Computed values

Compound & Space group & System & Method & Result & lab value \\
\hline
BeZnS2 & Pna21 & Cu substituting for Zn, 1 in 8 & r²SCAN & lattice constant a 6.183 Å; lattice constant b 7.267 Å; lattice constant c 5.957 Å; mean distance from the doped site to its 4 nearest neighbours 2.292 Å; change in volume per atom -0.538 % & - \\
Cu$_2$ZnSnS$_4$ (copper zinc tin sulfide) & I-42m, no. 121 & hafnium-for-tin substitution, x_Hf = 12.5% & HSE06 & lattice constant a 5.441 Å; lattice constant c 10.92 Å; mean distance from the doped site to its 4 nearest neighbours 2.409 Å; change in volume per atom 0.091 % & - \\
B3 BeSe & - & - & HSE06 & lattice constant a 5.144 Å & a = 5.14 Å (cF8) \\
hexagonal LaBr$_3$ & P6$_3$/m, no. 176 & selenium-for-bromine substitution, sublattice concentration 1/18 & r²SCAN & lattice constant a 8.094 Å; lattice constant c 4.510 Å; mean distance from the doped site to its 11 nearest neighbours 3.469 Å; change in volume per atom 0.403 % & - \\
Hf2Nb2In & I4/mmm & Mg substituting for In, 1 in 5 & r²SCAN & lattice constant a 3.412 Å; lattice constant c 17.42 Å; mean distance from the doped site to its 14 nearest neighbours 3.229 Å; change in volume per atom 0.018 % & - \\
BiTeO4 & C2 & Sn substituting for Bi (site 3 of 3), 1 in 4 & PBEsol & lattice constant a 12.62 Å; lattice constant b 5.609 Å; lattice constant c 10.58 Å; mean distance from the doped site to its 5 nearest neighbours 2.090 Å; change in volume per atom 0.948 % & - \\
intermetallic PtNi$_2$CuAl$_4$ & Pmmm, no. 47 & iron-for-nickel substitution (site 2 of 2), sublattice concentration 1/8 & PBEsol & lattice constant a 2.926 Å; lattice constant b 5.808 Å; lattice constant c 5.954 Å; mean distance from the doped site to its 8 nearest neighbours 2.465 Å; change in volume per atom -0.158 % & - \\
GaSe (gallium selenide) & P-6m2, no. 187 & indium-for-selenium substitution (site 2 of 2), sublattice concentration 1/16 & r²SCAN+D3(BJ) & lattice constant a 3.764 Å; lattice constant c 15.92 Å; mean distance from the doped site to its 3 nearest neighbours 2.752 Å; change in volume per atom -0.509 % & - \\
Ge$_2$STe & - & sheet & PBEsol & lattice constant a 3.962 Å; lattice constant b 4.220 Å; mean distance to the nearest neighbour 2.500 Å; height between the outermost atoms 2.694 Å; mean distance from S to its 3 nearest neighbours 2.482 Å & - \\
SrBi$_2$O$_4$ (strontium bismuth oxide) & C2/m, no. 12 & - & r²SCAN+D3(BJ) & lattice constant a 19.27 Å; lattice constant b 4.329 Å; lattice constant c 6.036 Å & a = 19.301, b = 4.356, c = 6.105 Å (X-ray powder diffraction, on the paper's own axes) \\
SrSiO$_3$ & P-1, no. 2 & barium-for-strontium substitution (site 3 of 3), sublattice concentration 1/6 & r²SCAN & lattice constant a 6.939 Å; lattice constant b 6.941 Å; lattice constant c 9.782 Å; mean distance from the doped site to its 6 nearest neighbours 2.787 Å; change in volume per atom 0.953 % & - \\
AcCdAsO & P4/nmm, no. 129 & - & r²SCAN & lattice constant a 4.320 Å; lattice constant c 9.515 Å; density 8.050 g/cm³; mean distance to the nearest neighbour 2.631 Å; mean distance from As to its 4 nearest neighbours 2.773 Å & - \\
Pt4Si & P4/nmm & - & r²SCAN & lattice constant a 3.951 Å; lattice constant c 9.857 Å; density 17.45 g/cm³; mean distance to the nearest neighbour 2.499 Å; shortest distance between two atoms 2.412 Å & - \\
γ′-TaCo$_3$ & - & indium-for-cobalt substitution, sublattice concentration 1/24 & PBEsol & lattice constant a 3.621 Å; mean distance from the doped site to its 12 nearest neighbours 2.645 Å; change in volume per atom 2.634 % & - \\
RuI$_3$ (ruthenium iodide) & P6$_3$/mcm, no. 193 & - & r²SCAN+rVV10 & lattice constant a 6.973 Å; lattice constant c 6.145 Å & a = 6.982, c = 6.231 Å (hexagonal) \\
AlSiO$_3$ & P-31m, no. 162 & - & HSE06 & lattice constant a 4.708 Å; lattice constant c 5.590 Å; density 3.190 g/cm³; mean distance to the nearest neighbour 1.706 Å; mean distance from O to its nearest neighbour 1.659 Å & - \\
NaAgIn$_2$Te$_4$ (sodium silver indium telluride) & I-4, no. 82 & potassium-for-sodium substitution, sublattice concentration 1/4 & r²SCAN & lattice constant a 6.849 Å; lattice constant c 12.57 Å; mean distance from the doped site to its 4 nearest neighbours 3.246 Å; change in volume per atom 1.860 % & - \\
CaPb$_4$S$_5$ (calcium lead sulfide) & I4/m, no. 87 & aluminum-for-lead substitution, sublattice concentration 1/12 & r²SCAN & lattice constant a 9.318 Å; lattice constant c 5.887 Å; mean distance from the doped site to its 6 nearest neighbours 2.623 Å; change in volume per atom -1.901 % & - \\
2H-MoTe2 & P63/mmc & K substituting for Mo, 1 in 8 & r²SCAN+rVV10 & lattice constant a 3.551 Å; lattice constant c 15.05 Å; mean distance from the doped site to its 6 nearest neighbours 3.145 Å; change in volume per atom 6.629 % & - \\
Ca$_2$MgNi$_4$Sb$_3$ (calcium magnesium nickel antimonide) & P-4m2, no. 115 & manganese-for-magnesium substitution, sublattice concentration 1/4 & PBEsol & lattice constant a 4.260 Å; lattice constant c 10.24 Å; mean distance from the doped site to its 4 nearest neighbours 2.405 Å; change in volume per atom -0.838 % & - \\
intermetallic InAl$_8$ & I4/mmm, no. 139 & - & PBEsol & lattice constant a 8.804 Å; lattice constant c 4.007 Å; density 3.536 g/cm³; mean distance to the nearest neighbour 2.816 Å; shortest distance between two atoms 2.768 Å & - \\
Ca2SnO4 & Pbam & Rh substituting for Sn, 1 in 4 & HSE06 & lattice constant a 5.720 Å; lattice constant b 9.670 Å; lattice constant c 3.244 Å; mean distance from the doped site to its 6 nearest neighbours 2.034 Å; change in volume per atom -1.523 % & - \\
Bi3As5Te6 & Pm & - & r²SCAN & lattice constant a 7.222 Å; lattice constant b 4.184 Å; lattice constant c 14.36 Å; density 6.887 g/cm³; mean distance to the nearest neighbour 2.779 Å; β of the conventional cell 100.9 ° & - \\
Cd$_3$SnS$_4$ (cadmium tin sulfide) & P4/mmm, no. 123 & antimony-for-sulfur substitution (next to 5 Cd and 1 Sn), sublattice concentration 1/16 & r²SCAN & lattice constant a 3.954 Å; lattice constant c 11.22 Å; mean distance from the doped site to its 6 nearest neighbours 2.885 Å; change in volume per atom 3.026 % & - \\
LiCaSb & Pnma & Mg substituting for Li, 1 in 8 & r²SCAN & lattice constant a 7.626 Å; lattice constant b 4.657 Å; lattice constant c 8.412 Å; mean distance from the doped site to its 4 nearest neighbours 2.876 Å; change in volume per atom 0.981 % & - \\
CuWO3F2 & P21/m & Ni substituting for Cu, 1 in 4 & r²SCAN & lattice constant a 3.661 Å; lattice constant b 9.619 Å; lattice constant c 5.231 Å; mean distance from the doped site to its 4 nearest neighbours 1.952 Å; change in volume per atom -1.071 % & - \\
Cr$_5$Te$_6$Se$_2$ & C2/m, no. 12 & - & r²SCAN & lattice constant a 12.38 Å; lattice constant b 7.804 Å; lattice constant c 8.993 Å & - \\
SiTe & Cmc2$_1$, no. 36 & - & rVV10 & lattice constant a 3.917 Å; lattice constant b 14.53 Å; lattice constant c 4.108 Å; density 4.422 g/cm³; mean distance to the nearest neighbour 2.488 Å; mean distance from Si to its 4 nearest neighbours 2.488 Å & - \\
intermetallic Ni$_3$CuAl$_4$ & Pmmm, no. 47 & germanium-for-aluminum substitution (next to 8 Ni), sublattice concentration 1/16 & r²SCAN & lattice constant a 2.890 Å; lattice constant b 4.077 Å; lattice constant c 8.157 Å; mean distance from the doped site to its 8 nearest neighbours 2.470 Å; change in volume per atom 0.134 % & - \\
Mg8LaAg4 & I4/mmm & Pb substituting for Ag, 25% Pb & r²SCAN & lattice constant a 10.02 Å; lattice constant c 5.735 Å; mean distance from the doped site to its 10 nearest neighbours 3.033 Å; change in volume per atom 4.531 % & - \\
CoPt$_4$Ni$_3$Si$_8$ (cobalt platinum nickel silicide) & Pm, no. 6 & gold-for-platinum substitution (site 1 of 4), sublattice concentration 1/8 & r²SCAN & lattice constant a 5.349 Å; lattice constant b 3.472 Å; lattice constant c 11.65 Å; mean distance from the doped site to its 10 nearest neighbours 2.657 Å; change in volume per atom 0.713 % & - \\
GeSe & C2/m, no. 12 & - & rVV10 & lattice constant a 6.686 Å; lattice constant b 3.864 Å; lattice constant c 8.126 Å; density 4.991 g/cm³; mean distance to the nearest neighbour 2.609 Å; mean distance from Ge to its 3 nearest neighbours 2.610 Å & GeSe (Pnma): density 5.6 g/cm³ \\